Simulation summary

DFT (PBEsol) run on lithium nitride (Li3N) [Pm-3m, cubic], +3% [001] uniaxial strain (remark: without LO-TO splitting) finished: maximum zone-center phonon frequency (no LO-TO splitting) = 690 1/cm
HSE06+D3(BJ) run on tin disulfide (SnS2) [R-3m, rhombohedral], -1.6% (0001) biaxial strain finished: lowest zone-centre optic mode frequency (negative when imaginary) = 27.24 1/cm
MACE-MPA-0 (machine-learned potential) run on NbAuAl [P-6m2, hexagonal] finished: formation energy from the elements = -0.27 eV per atom
DFT (r2SCAN) run on tantalum monoxide (TaO) [R-3m, rhombohedral], under 4 GPa finished: lowest zone-centre optic mode frequency (negative when imaginary) = 207.3 1/cm
SCAN0 run on barium metavanadate (BaV2O6) [C2/m, monoclinic] finished: calculated energy band gap = 5.43 eV
DFT (PBEsol) run on K3Ag3Sb2 [R-3m] (remark: without LO-TO splitting) finished: maximum zone-center phonon frequency (no LO-TO splitting) = 206 1/cm
vdW-DF3-opt2 run on SrCaF2 [R-3m, rhombohedral] finished: average DOS within approximately ±0.2 eV of the Fermi level = 0.245 states/eV per atom
HISS run on yttrium tantalate (YTaO4) [P4/nbm, tetragonal] finished: calculated energy band gap = 6.78 eV; vs measured: YTaO4 (phase not stated): optical gap = 5.1 eV (undoped, absorption and luminescence spectra)
PET-OMAD-S (machine-learned potential) run on Mg2Y3Al [P-3m1] (remark: without LO-TO splitting) finished: maximum zone-center phonon frequency (no LO-TO splitting) = 235 1/cm
DFT (PBEsol) run on Pb3Sn2S2Se3 [R3m, rhombohedral], -1.5% (11-20) biaxial strain (remark: without LO-TO splitting) finished: maximum zone-center phonon frequency (no LO-TO splitting) = 225 1/cm
DFT (PBEsol) run on Pd4AgGaP [P4/mmm, tetragonal] finished: bulk modulus K = 175 GPa
DFT (LDA) run on AlBrI2 [P-1] finished: formation energy from the elements = -1.17 eV per atom
DFT (r2SCAN) run on RbNaZnS2 [C2/c], +5.4% shear strain between [010] and [100] finished: lowest zone-centre optic mode frequency (negative when imaginary) = 39.59 1/cm, average electronic part of the relative permittivity = 3.721, long-wavelength refractive index n∞ averaged over polarisation directions = 1.929
DFT (r2SCAN) run on KYS2 [R-3m, rhombohedral], +1% (11-20) biaxial strain finished: static relative permittivity = 11.1
hybrid DFT (HSE06) run on CsNa2ScCl6 [R3] (remark: doubtful) finished: electron effective mass m* = 6.35 m0
SevenNet-0 (machine-learned potential) run on RbKH2Cl4 [I422] finished: formation energy from the elements = -1.31 eV per atom
PET-OMAD-S (machine-learned potential) run on rock-salt CdS [Fm-3m], +1.5% uniaxial strain along [001] finished: cell volume per atom = 19.9 Å³ per atom; vs measured: unstrained CdS (F-43m): volume = 24.81 Å³/atom (diffraction)
DFT (r2SCAN) run on Mg3Cd2HgS6 [P3m1, trigonal] (remark: doubtful) finished: κL,c(300 K) = 1.332 W m⁻¹ K⁻¹
DFT (LDA) run on PbNi2Sn2O7 [I4/mmm] (remark: not the ground state) finished: magnetic moment per atom = 0.30 μB/atom
DFT (r2SCAN) run on Cs5HBrF3 [Cm, monoclinic] finished: cell volume per atom = 32.2 Å³ per atom
rev-vdW-DF2 run on Ti2TaC3 [P-3m1, trigonal] finished: cell volume per atom = 10.4 Å³ per atom
DFT (PBEsol) run on magnesium tungstate (MgWO4) [I41/a, tetragonal] finished: lowest zone-centre optic mode frequency (negative when imaginary) = 83.21 1/cm, average electronic part of the relative permittivity = 4.366, long-wavelength refractive index n∞ averaged over polarisation directions = 2.090; vs measured: MgWO4 (P2/c): refractive index = 2.0478 (at 633 nm, middle principal value, prism coupler)
DFT (PBEsol) run on ZnIn2SnN4 [I-4, tetragonal] finished: formation energy from the elements = -0.01 eV per atom
DFT (PBEsol) run on Rh2O3(II)-type indium oxide, +1.5% (001) biaxial strain (remark: doubtful) finished: average electronic part of the relative permittivity = 5.587, long-wavelength refractive index n∞ averaged over polarisation directions = 2.364; vs measured: unstrained In2O3 (Ia-3): electronic permittivity = 4.5, refractive index = 1.95 (at 1250 nm)